Simulation summary

1. monoclinic Ta$_5$Ti(010) surface in No. 11, film thickness 9.2 Å: HISS work function 5.08 eV
2. rhombohedral Pd$_2$Mo(0001) surface in No. 166, film thickness 20.2 Å: MS-B86bl surface energy σ 1.12 J m⁻²
3. PuH2 in Fm-3m, Zr substituting for Pu, 1 in 8: r2SCAN-L (remark: not the ground state) DOS near E$_F$ (about ±0.4 eV) 0.883 states/eV per atom, spin polarization near the Fermi level 76.06 %, total magnetization of the cell 37.04 μB, largest atomic spin magnetic moment 5.275 μB
4. Al4PAs3 in I-42m, neutral Al-on-As antisite (site 2 of 2), 64-atom cell: r²SCAN total magnetization of the cell 2 μB, largest atomic spin magnetic moment 0.358 μB
5. hexagonal ordered Mg$_{4.5}$Cd$_{0.5}$Au$_3$ in No. 174, closely spaced impurity pair: HSE06 DOS near E$_F$ (about ±0.4 eV) 0.286 states/eV per atom
6. K2NiF4-type Ca$_2$SiO$_4$ in No. 139, Mn atom occupying a Si lattice site (Mn$_{Si}$), substitution level 1/5: r2SCAN+rVV10 total magnetization of the cell 3 μB, largest atomic spin magnetic moment 2.363 μB
7. tetragonal TiTe in No. 129, neutral Ti antisite on the Te site (Ti$_{Te}$), supercell of 32 atoms: r2SCAN+D3(BJ) DOS near E$_F$ (about ±0.4 eV) 0.699 states/eV per atom
8. hexagonal SnAg$_3$ in No. 194: HSE06 (remark: doubtful: it includes the strain energy of another functional's geometry) formation energy from the elements -0.03 eV atom⁻¹; vs measured: SnAg3 (Pmmn): formation enthalpy = -18.76 kJ/mol, or -0.04862 eV/atom (298.15 K, solid-state EMF at 327-427 K)
9. In6AsSb5 in P4mm: PBEsol lattice parameter along the a axis 5.668 Å, c lattice constant 9.732 Å
10. tetragonal Sn$_2$CdTe$_3$(100) surface in No. 139, film thickness 8.8 Å: PBEsol surface energy σ 0.27 J m⁻²
11. monoclinic ordered W$_{0.5}$Mo$_{0.5}$SSe in No. 10, free-standing 2D crystal, 2-layer stack: HISS+SOC calculated band-gap energy 1.76 eV; vs measured: W0.5Mo0.5SSe (alloy, P63/mmc): optical gap = 1.74 eV (nanostructure, UV-Vis absorbance)
12. monoclinic ordered Hf$_{0.5}$Zr$_{0.25}$Ti$_{0.25}$O$_2$ in No. 12: evGW0@r2SCAN calculated largest E$_g$ near the Fermi energy 4.538 eV, calculated energy of the lowest unoccupied state relative to the highest occupied state 4.538 eV
13. orthorhombic Al$_8$AgNi$_6$Pt in No. 65, neutral vacant Ni site (Va$_{Ni}$) (site 3 of 3), supercell of 32 atoms: r²SCAN average outward breathing displacement of the defect's nearest neighbours -0.065 Å, maximum change in position of a host atom 0.272 Å
14. ZnSr$_2$PAs, (100)-oriented slab, ca. 14 Å thick, in the ordered crystal's own setting: HSE12+SOC calculated lowest direct bandgap 1.348 eV
15. rhombohedral TlK$_2$SbCl$_6$ in No. 146, neutral vacant Cl site (Va$_{Cl}$) (site 1 of 2), supercell of 30 atoms: PBEsol (remark: doubtful) calculated largest E$_g$ near the Fermi energy 1.014 eV
16. monoclinic MoW$_4$Ta$_2$(010) surface in No. 8, film thickness 4.5 Å: r²SCAN mean nearest-neighbour distance 2.595 Å, z$_{max}$ − z$_{min}$ of the slab's atomic positions 2.498 Å, minimum nearest-neighbour distance 2.549 Å
17. monoclinic AgGeSiP$_3$ in No. 8, Fe atom occupying a Ge lattice site (Fe$_{Ge}$), Fe doping level: 25%: AM05 (remark: doubtful) total magnetization of the cell 0.429 μB, largest atomic spin magnetic moment 0.322 μB
18. monoclinic MnLiF$_4$(010) surface in No. 14, film thickness 7.0 Å: LDA+U E$_{vac}$ − E$_{VBM}$ 8.29 eV
19. orthorhombic Al$_2$ZnCu$_3$ in No. 74, neutral vacant Cu site (Va$_{Cu}$) (14-fold site), 24-atom cell, chemical potentials of the pure elements: LDA (remark: doubtful: it includes the strain energy of another functional's geometry) ΔE$_f$ 0.56 eV
20. cubic GdP(001) surface in No. 225, film thickness 11.3 Å: PBEsol mean nearest-neighbour distance 2.794 Å, z$_{max}$ − z$_{min}$ of the slab's atomic positions 8.539 Å, minimum nearest-neighbour distance 2.760 Å
21. hexagonal BaLiAs in No. 187, Sr atom occupying a Ba lattice site (Sr$_{Ba}$), substitution level 1/8: PET-OMat-S (machine-learned potential) substitution energy 0.04 eV
22. orthorhombic ordered Ga$_{0.8}$Al$_{0.2}$P$_{0.2}$Sb$_{0.8}$ in No. 44: r2SCAN+SOC (remark: doubtful: the gap is so narrow that the bands may be inverted) orientationally averaged effective hole mass (harmonic average) 0.070 mₑ
23. tetragonal Al$_2$Ru$_3$TaTi$_4$ in No. 99, neutral vacant Al site (Va$_{Al}$) (next to 4 Al, 2 Ru and 8 Ti), supercell of 40 atoms: r²SCAN DOS near E$_F$ (about ±0.4 eV) 0.757 states/eV per atom
24. rhombohedral IrV$_2$C in No. 160: PBEsol formation energy from the elements -0.59 eV atom⁻¹